First-principles data

formula & symmetry & system & functional & V/N [Å^3/atom] & measured \\
\hline
MoIrAu & No. 11 & - & GGA-PBEsol & 15.2 & - \\
Co₃Ru₂Si₅ & No. 12 & - & r²SCAN & 11.5 & - \\
UPSe & No. 129 & - & HSE & 21.2 & volume 21.30 Å³/atom (diffraction) \\
Co₄Pd₅PtNi₂ & No. 1 & P1 order with 25% unlike pairs & EAM (force field) & 13.1 & - \\
PdTa₂Te₅Se & No. 8 & - & r²SCAN+rVV10 & 26.8 & - \\
orthorhombic calcium zirconate & - & - & SevenNet-l3i5+D3(BJ) (machine-learned potential) & 13.1 & volume 12.87 Å³/atom (diffraction) \\
PdNi₂Au₂In & No. 156 & - & GGA-PBEsol & 14.9 & - \\
LaBiS & No. 129 & -0.8% biaxial strain in the (001) plane & GGA-PBEsol & 26.7 & - \\
LaRe₂B₂ & No. 139 & - & GGA-PBEsol & 16.7 & - \\
C₂₈H₁₄O₆ & No. 14 & - & r²SCAN+D3(BJ) & 9.7 & volume 10.24 Å³/atom (diffraction) \\
HfSnO₄ & No. 115 & at 3 GPa & PET-MAD-S 1.6 (machine-learned potential) & 11.1 & - \\
Ir₃Au & No. 166 & - & OFR2 & 14.8 & - \\